Calculated properties

According to GGA-PBE, TiTaN in Cmmm, #65 has a volume of 13.0 Å³ per atom.

At the r2SCAN meta-GGA level, Sn3S2Se in P-3m1 shows a shear modulus (Hill average) of 32.04 GPa, a Young's modulus (Hill average) of 80.81 GPa, an elastic constant C11 of 96.88 GPa, an elastic constant C12 of 29.65 GPa, an elastic constant C13 of 42.84 GPa and an elastic constant C33 of 82.97 GPa.

In experiments on TiO2 (anatase, I41/amd), the smallest direct gap is 3.5 eV. According to HSEsol, TiO2 in P6_222, #180 has a calculated smallest direct gap of 4.922 eV.

At the PBE+D3(BJ) level, 2H-WSe2 in P6_3/mmc, #194 (+3% biaxial strain parallel to (0001), zero out-of-plane strain) shows a mean distance to the nearest neighbour of 2.557 Å, a shortest distance from Se to its first shell of neighbours of 2.557 Å and a longest distance from Se to its first shell of neighbours of 2.557 Å.

According to GGA-PBE, Sc3AlO6 in Cm, #8 (keeping the Ga3AlO6 lattice) has a calculated smallest direct gap of 2.297 eV.

According to PET-MAD-S 1.6 (machine-learned potential), Ti2C in Fd-3m, #227 (biaxial ε_∥ = +0.8%, (110) plane) has a volume of 13.4 Å³ per atom.

Experimentally, NiB (Cmcm) has a volume of 8.02 Å³/atom (diffraction). At the GGA-PBE level, NiB in P6_3/mmc, #194 shows a volume of 8.6 Å³ per atom.

According to Stillinger-Weber (force field), ordered Hg0.5Zn0.5S0.875Se0.125 in P3m1, #156 (uniaxially strained by -4.5% along [0001]) has an energy relative to the unstrained cell of 12.95 meV/atom and a uniaxial stress, positive in tension of -3.787 GPa.

According to GGA-PBEsol, NbWO5 in Pmc2_1, #26 has a volume of 17.5 Å³ per atom.

Experiment gives unstrained CuMnSb (cubic half-Heusler, F-43m) an ordered moment of 3.9 μB (for Mn). At the GGA-PBEsol level, CuMnSb in I-4m2, #119 (uniaxially strained by +1% along [110]) shows a density of states within about 0.4 eV of the Fermi level of 0.401 states/eV per atom, a largest spin moment on one atom of 3.834 μB, an energy relative to the unstrained cell of 0.285 meV/atom and a uniaxial stress, positive in tension of 0.587 GPa.

At the SevenNet-l3i5 (machine-learned potential) level, TiGe2S2O4 in P1, #1 shows a bulk modulus of 25 GPa.

According to HSE06@PBE, AgLi3H8N4 in I-4, #82 has a calculated band gap of 3.22 eV.

According to GGA-PBEsol, In2CS in P3m1 (+1% biaxial strain in the (0001) plane) has a lattice constant a of 3.828 Å, a lattice constant c of 6.590 Å, a density of 5.435 g/cm³, a mean distance to the nearest neighbour of 2.278 Å, a shortest distance from S to its first shell of neighbours of 2.556 Å and a longest distance from S to its first shell of neighbours of 2.745 Å.

According to PET-MAD-S 1.6 (machine-learned potential), In5S5Cl in P2_1/m, #11 (biaxial ε_∥ = +2.25%, (001) plane) has an energy relative to the unstrained cell of 4.573 meV/atom and a mean in-plane stress, positive in tension of 1.280 GPa.

At the PET-OMat-S+D3(BJ) (machine-learned potential) level, KCuH3 in I4/mcm (+1.2% uniaxial strain along [110]) (remark: doubtful: the cells may differ in a second way, such as a distortion that only some of them made, so their differences needn't come from the stated change; without LO-TO splitting) shows a highest zone-center phonon frequency of 1533 cm⁻¹.

According to GGA-PBEsol, ordered GaAs0.5P0.5 in Cm, #8 has a hole mass (harmonic mean over directions) of 0.178 m_e.